crystal	space group	case	functional	remark	result	experiment
cubic AgCuAl2	Fm-3m, cubic	-	LDA	-	volume 14.1 Å³ per atom	-
IrAl3	P63/mmc	-	optB88-vdW	-	density of states within about 0.2 eV of the Fermi level 0.233 states/eV per atom	-
hexagonal close-packed Tc	-	-	r2SCAN	-	density of states within about 0.2 eV of the Fermi level 0.910 states/eV per atom; mean Fermi velocity 5.331 10⁵ m/s	-
SrSi2	P6/mmm	-	MACE-MPA-0 (machine-learned potential)	-	bulk modulus 49 GPa	SrSi2 (SrSi2 type, P4332): bulk modulus = 50.3 GPa
double perovskite Ba2MgWO6	Fm-3m, cubic	at 5 GPa	PBEsol	-	volume 12.8 Å³ per atom	Ba2MgWO6 (Fm-3m) at ambient pressure: volume = 13.35 Å³/atom (diffraction)
γ-ZrH	-	+2.25% shear strain between [001] and [100]	PBE	-	density of states within about 0.2 eV of the Fermi level 0.545 states/eV per atom; mean Fermi velocity 3.104 10⁵ m/s; Drude plasma energy (mean over directions) 3.962 eV; resistivity times mean free path, ρλ (mean over directions) 12.98 10⁻¹⁶ Ω m²; energy relative to the unstrained cell 0.962 meV/atom; shear stress 1.060 GPa	-
L12 AuCu3	Pm-3m	at 8 GPa	SCAN	doubtful	mean Fermi velocity 8.701 10⁵ m/s	-
Ru2GeSi	Fm-3m	-	PBEsol	-	volume 12.9 Å³ per atom	-